* Fe₂Co₂Ge (R3̄m, #166): r2SCAN meta-GGA calculated band gap 0.0 eV
* K₂VCoAs₂ (P4̄m2, #115): r2SCAN meta-GGA volume 29 Å³/atom
* MgSnF₆ (R3̄, #148): r²SCAN+rVV10 shear modulus 34 GPa, Young's modulus 74 GPa
* Sr₅Fe₄O₁₀ (I4/mmm, #139): r²SCAN+U density 5.17 g/cm³, energy above competing phases 15 meV/atom
* Pd₂BeSi (P2₁, #4), non-spin-polarized: r2SCAN meta-GGA shear modulus 73 GPa, Young's modulus 193 GPa
* Mn₂OsBe₃ (P6₃/mmc, #194): r2SCAN meta-GGA magnetic moment 0.0 μB/atom
* Tl3CoCl5 (I4/mcm): r²SCAN+U magnetic moment 0.0 μB/atom
* SrLaMgRuO₆ (Pc, #7): r2SCAN meta-GGA magnetic moment 0.0 μB/atom
* NpO₃ (R3̄m, #166): r2SCAN meta-GGA formation energy -2.2 eV/atom
* Rb₂UF₆ (Cmcm, #63): r2SCAN meta-GGA density 5.46 g/cm³, energy above competing phases 9 meV/atom, cohesive energy 5.00 eV/atom
* NaAlH₄ (I4₁/a, #88): r2SCAN meta-GGA volume 11 Å³/atom [experiment: volume 11.92 Å³/atom (diffraction)]
* NiTaTe₂ (Pmna, #53): r2SCAN meta-GGA calculated band gap 0.0 eV